When Mn3Ni5 in Cmmm is calculated with GGA-PBEsol, the mean current spin polarization ⟨P⟩ (e-ph scattering only) is 42 %, the phonon-limited current spin polarization P, maximized over direction is 45 %, the magnitude of the mean spin polarization P of the phonon-limited conductivity is 42 % and the smallest principal value of the phonon-limited resistivity tensor at 300 K is 13.81 uOhm cm.
We ran optB86b-vdW on Ta2MoSeS5 in Cm and found that its ΔEf is -1.0 eV atom⁻¹.
When the (001) CsCd4P3 surface in P4/mmm is calculated with r²SCAN+rVV10 (remark: may be polar), the surface energy σ is 0.7 J/m².
When ScInTe3 in R3m is calculated with DD-r²SCANH with spin-orbit coupling, the calculated band gap is 1.1 eV.
We ran r2SCAN meta-GGA on ZrNb2AlC2 in P63/mmc and found that its theoretical density is 6.44 g/cc, its energy relative to competing phases is 3 meV per atom, its cohesive energy of the solid is 6.96 eV atom⁻¹ and its total density of states (TDOS) at EF is 0.25 per eV per atom.
When Mn6AlSi in P4/mmm (transition: Curie) is calculated with r2SCAN meta-GGA, the energy of the spin-disordered state relative to the magnetically ordered state is 154 meV per spin, the fraction of the local moment magnitude retained in the spin-disordered state is 104 % and the P(spin-disordered) − P(spin-ordered) is 4.0 GPa.
We ran r2SCAN meta-GGA on Sc2HfN3 in Immm (temperature: 300) (remark: without scattering by electrons; metallic, and in good metals electrons carry most of the heat; the lattice part leaves out scattering by electrons, so may be too high) and found that its highest principal lattice thermal conductivity (LTC) at 300 K from an r2SCAN phonon BTE calculation is 31.35 W/m·K, its r2SCAN-BTE orientationally averaged lattice thermal conductivity at 300 K in the isotopically pure limit is 25.25 W/m·K, its r2SCAN phonon thermal conductivity in the a direction at 300 K from Boltzmann transport theory is 31.35 W/m·K, its phonon thermal conductivity along b at 300 K from r²SCAN Boltzmann transport calculations is 21.01 W/m·K and its c-axis lattice thermal conductivity at 300 K from the Boltzmann transport equation with r2SCAN is 22.36 W/m·K.
When AgBSeS in Cc is calculated with Boltzmann equation in the hybrid HSE06, the ratio of coherences' conductivity κC to total lattice thermal conductivity at 300 K (Boltzmann equation, HSE06) is 11.37 %, the κL anisotropy (max/min) at 300 K from the HSE06 phonon BTE is 1.25, the min. principal κL (300 K, BTE, HSE06) is 1.37 W/m·K, the average phonon broadening relative to mode frequency at 300 K from the BTE with the HSE06 hybrid functional is 3.72 % and the average lattice thermal conductivity at 300 K (HSE06) is 1.48 W/m·K.
We ran r2SCAN meta-GGA on Heusler PrCu2In and found that its theoretical density is 8.17 g/cc, its energy relative to competing phases is 46 meV per atom and its total density of states (TDOS) at EF is 0.32 per eV per atom.
When Sr5Nb3O13 in P63/m is calculated with r2SCAN meta-GGA, the largest site-resolved magnetic moment is 0.91 μ_B, the μ0M is 0.00 T and the energy gain of the FM state over the most stable alternative spin configuration is -7 meV per magnetic atom.
When Hf2Zr3N4 in C2/m is calculated with r2SCAN meta-GGA, the magnetic moment per atom is 0.0 μB/atom.
When Sc2PbS in R-3m is calculated with r2SCAN meta-GGA, the calculated band gap is 0.0 eV.
When Fe2TiSi in Fm-3m is calculated with r2SCAN meta-GGA, the r2SCAN phonon thermal conductivity in the a direction at 300 K from Boltzmann transport theory is 78.45 W/m·K, the phonon thermal conductivity along b at 300 K from r²SCAN Boltzmann transport calculations is 78.45 W/m·K, the c-axis lattice thermal conductivity at 300 K from the Boltzmann transport equation with r2SCAN is 78.45 W/m·K, the phonon MFP at 50% of cumulative κL at 300 K from the Boltzmann transport equation with r2SCAN is 55.4 nm, the r2SCAN-BTE orientationally averaged lattice thermal conductivity at 300 K in the isotopically pure limit is 99.00 W/m·K and the relative weight of four-phonon processes in the scattering of heat-conducting phonons at 300 K (r2SCAN Boltzmann transport) is 7.0 %.
We ran r2SCAN meta-GGA on RbMg(CO3)F in P-62m and found that its bulk elastic modulus is 71 GPa.
When HgBiSb in Cm is calculated with r²SCAN+rVV10, the theoretical density is 9.74 g/cc, the energy relative to competing phases is 57 meV per atom, the cohesive energy of the solid is 1.96 eV atom⁻¹ and the total density of states (TDOS) at EF is 0.29 per eV per atom.
When LiNbO3-type manganese(II) titanate is calculated with r²SCAN+U (remark: without LO-TO splitting), the ω_max(Γ) is 773 cm⁻¹. When MnTiO3 (ilmenite, R-3) is measured, the highest zone-centre phonon is 684 cm⁻¹ (ceramic, 300 K, Raman spectroscopy).
When the (10-11) KSnAs surface in P6_3mc is calculated with r²SCAN+rVV10 (remark: may be polar), the surface energy σ is 0.6 J/m².
We ran r2SCAN meta-GGA on Na2HfTe3 in C2/m and found that its magnetic moment per atom is 0.0 μB/atom.
When Sb2TeSe2 in Pnma is calculated with r²SCAN+rVV10, the average volume per atom is 29 Å^3/atom. In the lab, Sb2TeSe2 (R3m) shows a volume of 28.79 Å³/atom (diffraction).
When B1 yttrium mononitride is calculated with HSEsol, the magnetic moment per atom is 0.0 μB/atom.
When the (111) facet of HoB6 (holmium hexaboride) in Pm-3m is calculated with r2SCAN meta-GGA, the WF is 4.2 eV. Experiment gives HoB6 (Pm-3m) a work function of 3.42 eV (thermionic).
We ran r2SCAN meta-GGA on the (1-20) surface of Lu4Zr3O12 in P-1 and found that its surface energy σ is 1.1 J/m².
When the (041) Y3Ni2Ge3 surface in Cmcm (no spin) is calculated with r2SCAN meta-GGA, the surface energy σ is 1.2 J/m².
We ran an optimally tuned hybrid (PBE-based) on AgHg2AlS4 in I-42m and found that its tuned short-range exact-exchange mixing parameter is 28.1 % and its quadratic spread of the Wannier function used to tune the functional is 2.03 Å².